Calculated properties

| Crystal | Space group | System | Functional | Remark | Atomic volume [Å³ per atom] | experiment |
|---|---|---|---|---|---|---|
| ZnSnPbSe3 | I4mm | - | DFT (r2SCAN) | - | 26 | - |
| chalcopyrite MgSiP2 | I-42d | - | DFT-PBEsol | - | 21 | volume 20.65 Å³/atom (diffraction) |
| TlYSeTe | P-6m2 | - | DFT-PBEsol | - | 30 | - |
| delafossite AlCuO2 | R-3m | +2% uniaxial deformation along [0001] | PET-MAD-S 1.6 (machine-learned potential) | - | 10 | unstrained AlCuO2 (R-3m): volume 10.04 Å³/atom (diffraction) |
| Te2O2SeS | Pm | +2% biaxial strain in the (001) plane | SevenNet-l3i5+D3(BJ) (machine-learned potential) | doubtful: it relaxed to a cell whose proportions differ from the given one's by over 8% | 18 | - |
| Au3Li2Gd | P4/mmm | - | PBEsol+U | - | 18 | - |
| AgCo4Ti5 | P4/mmm | - | DFT-PBEsol | - | 13 | - |
| BaIrGa2 | P63/mmc | - | SevenNet-0 (machine-learned potential) | - | 24 | - |
| Co4NbTi2Ge4 | Immm | +0.75% (010) biaxial strain | DFT-PBEsol | - | 13 | - |
| rock-salt ZnO | Fm-3m | -1% uniaxial strain along [111] | PET-MAD-S 1.6 (machine-learned potential) | - | 10 | unstrained ZnO (P63mc): volume 11.90 Å³/atom (293 K, diffraction) |
| Ni4Pt | I4/m | - | MEAM (force field) | - | 12 | - |
| tetragonal AuCsBr3 perovskite | - | -2.4% (001) biaxial strain | MACE-MPA-0+D3(BJ) (machine-learned potential) | - | 33 | - |
| C2H4N2Te2 | P2_1/c | - | r²SCAN+D3(BJ) | - | 16 | - |
| InAgAuNi | F-43m | - | BLYP | - | 18 | - |
| In2Pu | Fd-3m | - | DFT (r2SCAN) | - | 26 | - |
| B8 BeTe | - | - | SCAN | - | 19 | - |